Simulation summary

Al<sub>5</sub>C<sub>3</sub>N [#186], compare: mixture by RPBE => RPBE equilibrium volume 11.71 Å³ per atom, formation energy computed using the RPBE functional -0.273 eV/atom [experiment: volume 11.22 Å³/atom (diffraction)]
CsF<sub>3</sub>Ge [#160], compare: mixture by RPBE => RPBE equilibrium volume 26.70 Å³ per atom, formation energy computed using the RPBE functional -2.410 eV/atom
rhombohedral LaGaO3 [R-3c], compare: mixture by RPBE => RPBE equilibrium volume 12.51 Å³ per atom, formation energy computed using the RPBE functional -2.457 eV/atom [experiment: volume 11.91 Å³/atom (diffraction)]
MnO<sub>2</sub> [#10], compare: structure by RPBE => RPBE equilibrium volume 10.92 Å³ per atom, formation energy computed using the RPBE functional -1.531 eV/atom, RPBE max. site moment 2.56 Bohr magnetons [experiment: MnO2 (P42/mnm): volume 9.26 Å³/atom (diffraction); MnO2 (phase not stated): formation enthalpy -124.5 kcal/mol (298 K, crystalline)]
IrSiZr [#62], compare: elements by RPBE => RPBE equilibrium volume 16.45 Å³ per atom, formation energy computed using the RPBE functional -1.105 eV/atom
HfLi<sub>2</sub>O<sub>3</sub> [#15], compare: structure by RPBE => RPBE equilibrium volume 10.64 Å³ per atom, formation energy computed using the RPBE functional -2.622 eV/atom [experiment: formation enthalpy -1774 kJ/mol (monoclinic, 298 K)]
Cu<sub>3</sub>NaS<sub>2</sub> [#111], compare: mixture by RPBE => RPBE equilibrium volume 23.44 Å³ per atom, formation energy computed using the RPBE functional -0.413 eV/atom
MoO<sub>6</sub>W [#26], compare: mixture by RPBE => RPBE equilibrium volume 16.59 Å³ per atom, formation energy computed using the RPBE functional -1.891 eV/atom
F<sub>4</sub>HgTaTi<sub>4</sub> [#160], compare: mixture by RPBE => RPBE equilibrium volume 19.19 Å³ per atom, formation energy computed using the RPBE functional -1.689 eV/atom
Hf<sub>2</sub>Pd<sub>3</sub> [#123], compare: mixture by RPBE => RPBE equilibrium volume 18.88 Å³ per atom, formation energy computed using the RPBE functional -0.647 eV/atom
Co2TaAl [Fm-3m], compare: mixture by RPBE => RPBE equilibrium volume 13.48 Å³ per atom, formation energy computed using the RPBE functional -0.463 eV/atom, RPBE max. site moment 1.06 Bohr magnetons
F<sub>3</sub>KPb [#161], compare: mixture by RPBE => RPBE equilibrium volume 22.41 Å³ per atom, formation energy computed using the RPBE functional -2.464 eV/atom
cubic CsK<sub>2</sub>Sb, compare: elements by RPBE => RPBE equilibrium volume 45.44 Å³ per atom, formation energy computed using the RPBE functional -0.353 eV/atom
LiPd<sub>2</sub>Si [#225], compare: mixture by RPBE => RPBE equilibrium volume 13.50 Å³ per atom, formation energy computed using the RPBE functional -0.658 eV/atom
Te<sub>3</sub>Y<sub>2</sub> [#166], compare: structure by RPBE => RPBE equilibrium volume 43.18 Å³ per atom, formation energy computed using the RPBE functional -1.402 eV/atom
LiLu<sub>5</sub>O<sub>12</sub>Ti<sub>2</sub> [#14], compare: mixture by RPBE => RPBE equilibrium volume 12.11 Å³ per atom, formation energy computed using the RPBE functional -3.063 eV/atom
BeFO<sub>3</sub>P [#146], compare: mixture by RPBE => RPBE equilibrium volume 18.59 Å³ per atom, formation energy computed using the RPBE functional -2.400 eV/atom
MgNa<sub>6</sub>S<sub>4</sub> [#186], compare: mixture by RPBE => RPBE equilibrium volume 23.78 Å³ per atom, formation energy computed using the RPBE functional -1.119 eV/atom
O<sub>2</sub>Pt [#166], compare: structure by RPBE => RPBE equilibrium volume 16.46 Å³ per atom, formation energy computed using the RPBE functional -0.368 eV/atom [experiment: O2Pt (phase not stated): formation enthalpy -133.3 kJ/mol]
K<sub>3</sub>Lu<sub>7</sub>Na<sub>2</sub>O<sub>13</sub> [#31], compare: mixture by RPBE => RPBE equilibrium volume 15.28 Å³ per atom, formation energy computed using the RPBE functional -2.708 eV/atom
VO [Pmmn], compare: mixture by RPBE => RPBE equilibrium volume 9.93 Å³ per atom, formation energy computed using the RPBE functional -1.532 eV/atom, RPBE max. site moment 1.85 Bohr magnetons [experiment: VO (Fm-3m): volume 8.74 Å³/atom (diffraction), formation enthalpy -432 kJ/mol (298 K)]
CrNa<sub>2</sub>O<sub>4</sub> [#227], compare: structure by RPBE => RPBE equilibrium volume 13.75 Å³ per atom, formation energy computed using the RPBE functional -1.819 eV/atom [experiment: CrNa2O4 (Cmcm): volume 13.84 Å³/atom (diffraction), formation enthalpy -1342.2 kJ/mol, or -1.9873 eV/atom (298 K)]
KCN [R3m], compare: mixture by RPBE => RPBE equilibrium volume 23.28 Å³ per atom, formation energy computed using the RPBE functional -0.227 eV/atom [experiment: KCN (Fm-3m): formation enthalpy -113 kJ/mol (298 K)]
Be<sub>2</sub>Ca<sub>2</sub>N<sub>4</sub>Zr [#14], compare: mixture by RPBE => RPBE equilibrium volume 12.01 Å³ per atom, formation energy computed using the RPBE functional -1.070 eV/atom
AlB<sub>2</sub>Ir<sub>4</sub>RhSc<sub>2</sub> [#127], compare: elements by RPBE => RPBE equilibrium volume 13.63 Å³ per atom, formation energy computed using the RPBE functional -0.908 eV/atom
Y2Rh3PtSi4 [Ibam], compare: mixture by RPBE => RPBE equilibrium volume 16.91 Å³ per atom, formation energy computed using the RPBE functional -1.080 eV/atom
InAg4Sm [F-43m, #216], compare: mixture by RPBE (remark: 4f levels left out) => RPBE equilibrium volume 21.77 Å³ per atom, formation energy computed using the RPBE functional -0.234 eV/atom
MoPt<sub>2</sub> [#71], compare: mixture by RPBE => RPBE equilibrium volume 15.62 Å³ per atom, formation energy computed using the RPBE functional -0.362 eV/atom [experiment: volume 14.77 Å³/atom (diffraction)]
La<sub>2</sub>NaPS<sub>2</sub> [#164], compare: mixture by RPBE => RPBE equilibrium volume 27.47 Å³ per atom, formation energy computed using the RPBE functional -1.744 eV/atom
Br<sub>6</sub>Cs<sub>2</sub>LiSc [#225], compare: structure by RPBE => RPBE equilibrium volume 36.48 Å³ per atom, formation energy computed using the RPBE functional -1.726 eV/atom
AuRb [#221], compare: elements by RPBE => RPBE equilibrium volume 42.51 Å³ per atom, formation energy computed using the RPBE functional -0.364 eV/atom [experiment: volume 34.64 Å³/atom (diffraction)]
RbCu2Br3 [Cmcm], compare: mixture by RPBE => RPBE equilibrium volume 33.89 Å³ per atom, formation energy computed using the RPBE functional -0.779 eV/atom